First-principles data

Calculations on GaRbSe$_{2}$ [C2/c] with r²SCAN+rVV10 yield a bulk modulus of 18 GPa. Calculations on Y$_{3}$DyS$_{6}$ [P2$_{1}$/m] with r²SCAN+rVV10 yield a bulk modulus of 79 GPa. With r²SCAN+rVV10, we obtain for ScSiTeSe$_{2}$ [P-1] a bulk modulus of 28 GPa. With LDA, we obtain for ThSb3N [P21/m] a bulk modulus of 71 GPa. When FeVO4 (P2/c) is measured, the bulk modulus is 174 GPa (high-pressure powder XRD). Calculations on CrVO4-type iron vanadate with r²SCAN+U yield a bulk modulus of 101 GPa. With r²SCAN+rVV10, we obtain for OsSrSi [P4/nmm] a bulk modulus of 34 GPa. With r²SCAN+U, we obtain for Mo$_{7}$Al$_{8}$FeO$_{24}$ [Cm] a bulk modulus of 138 GPa. Measurements on FePO4 (P3121) find a bulk modulus of 24.2 GPa (high-pressure neutron powder diffraction). Calculations on alpha-quartz-type iron phosphate with r²SCAN yield a bulk modulus of 25 GPa. Calculations on Na2Zn5S6 [P-4m2] with r²SCAN+rVV10 yield a bulk modulus of 68 GPa. Calculations on RaPo [Fm-3m] with r²SCAN+rVV10 yield a bulk modulus of 27 GPa. Calculations on Y$_{2}$Cu$_{2}$O$_{3}$HSeS [R-3m] with r²SCAN+rVV10 yield a bulk modulus of 86 GPa. Calculations on Cs4Ag2VAsTe8 [P-1] with r²SCAN+rVV10 yield a bulk modulus of 14 GPa. Calculations on Ti$_{6}$CsO$_{6}$N$_{3}$ [P-31m] with PBEsol yield a bulk modulus of 87 GPa. Calculations on CaRhO3 [P21/m] with r²SCAN yield a bulk modulus of 158 GPa. Calculations on GaZr$_{6}$CsSi$_{9}$Te$_{2}$ [P-4m2] with r²SCAN+rVV10 yield a bulk modulus of 94 GPa. Calculations on Fe$_{3}$MnSi$_{4}$ [R3] with r²SCAN yield a bulk modulus of 210 GPa. Calculations on ZnYCsTe$_{3}$ [Cmcm] with r²SCAN+rVV10 yield a bulk modulus of 23 GPa. Experimentally, Ag (fcc, Fm-3m) has a bulk modulus of 100.7 GPa. Calculations on silver (Ag) [P-3m1] with r²SCAN+rVV10 yield a bulk modulus of 91 GPa. Calculations on Mg5Sn3P6Te2 [I-43m] with r²SCAN+rVV10 yield a bulk modulus of 57 GPa. Calculations on SnAgY [F-43m] with r²SCAN yield a bulk modulus of 77 GPa. With r²SCAN, we obtain for Ta$_{3}$O [C2/m] a bulk modulus of 247 GPa. With r²SCAN, we obtain for Ti$_{2}$KCO$_{2}$ [P6$_{3}$/mmc] a bulk modulus of 162 GPa. With r²SCAN, we obtain for PbGaF7 [P3121] a bulk modulus of 27 GPa. With r²SCAN, we obtain for TaTi$_{3}$O$_{2}$ [Cmcm] a bulk modulus of 193 GPa.